Simulation summary

- orthorhombic TiVGe2Si2 (F222, No. 22): DFT-HSE06 E_form -0.40 eV per atom
- orthorhombic AuPd2 (Immm, No. 71): DFT-r2SCAN density of states N(E) averaged over approximately E_F ± 0.2 eV 1.403 states/eV per atom, avg. Fermi velocity v_F 2.757 10⁵ m/s, Voigt–Reuss–Hill shear modulus 35.10 GPa, E_VRH 98.68 GPa, Poisson's ratio (Hill) 0.406, v_L (polycrystal) 3.927 km s⁻¹
- orthorhombic SrSnSeTe (Pmm2, No. 25): HSEsol calculated band gap 0.70 eV
- tetragonal B2CSe (I-42d, No. 122): M05 calculated direct band gap 2.384 eV
- orthorhombic potassium aurate(III) (Cmcm, No. 63), biaxially strained by +0.75% in the (001) plane: PBEsol+D3(BJ) calculated band gap 1.47 eV
- rhombohedral Cu4SnSb (R-3m, No. 166): PET-OMAD-S (machine-learned potential) Voigt–Reuss–Hill shear modulus 16.64 GPa, E_VRH 47.21 GPa, Poisson's ratio (Hill) 0.418, v_L (polycrystal) 3.775 km s⁻¹, transverse acoustic velocity v_T in polycrystalline form 1.414 km s⁻¹, θ_D from the mean sound velocity 187.9 K
- hexagonal close-packed titanium, uniaxial strain ε = +1% along [11-20]: MACE-MPA-0 (machine-learned potential) volume per atom 17.3 Å3/atom; vs experimental value: unstrained Ti (P63/mmc): volume 17.64 Å³/atom (diffraction)
- rhombohedral NaAsSe2 (R3m, No. 160): DFT-HSE06 calculated direct band gap 1.787 eV; vs experimental value: NaAsSe2 (Pc): optical gap 1.87 eV (roughly, from a Tauc plot that assumes a direct gap, at room temperature, by diffuse reflectance, on a powder)
- orthorhombic CdSiPBi (I212121, No. 24), uniaxial strain ε = -1.2% along [010]: PET-OMat-S (machine-learned potential) ΔE vs. the undeformed cell 0.537 meV atom⁻¹, uniaxial stress (tension positive) -0.503 GPa
- InP (P-6m2): RPA@r²SCAN energy difference ΔE with respect to the zincblende phase 445.5 meV atom⁻¹
- TaAu3Al2 (P4/mmm): DFT-PBEsol (remark: doubtful) electron-phonon mass enhancement parameter λ 0.539
- monoclinic Cu2Al2SeS3 (C2, No. 5), uniaxially strained by +2% along [010], zero transverse strain: DFT-PBEsol (remark: without LO-TO splitting) highest phonon wavenumber at q = 0 (without LO–TO splitting) 417 cm-1
- chalcopyrite CdGeP2 (I-42d): DFT (LDA) (remark: without LO-TO splitting) highest phonon wavenumber at q = 0 (without LO–TO splitting) 386 cm-1
- Ba2CN2BrCl (Cm): SG4 transverse acoustic velocity v_T in polycrystalline form 1.662 km s⁻¹, θ_D from the mean sound velocity 190.3 K
- tetragonal Cu3AlS4 (I-42m, No. 121), uniaxial strain ε = +0.75% along [001]: DFT-r2SCAN mean transverse strain ε_trans -0.315 %
- SiC (Imm2), at 15 GPa: DFT-PBEsol lowest Γ-point phonon frequency excluding acoustic modes (imaginary reported as negative) 218.9 cm-1, mean κ_lat (T = 300 K) 260.0 W/m·K, mean phonon thermal conductivity κ_ph at room temperature, excluding phonon-isotope scattering 283.3 W/m·K; vs experimental value: SiC (phase not stated) at ambient pressure: thermal conductivity 4.9 W/(cm K) (substrate)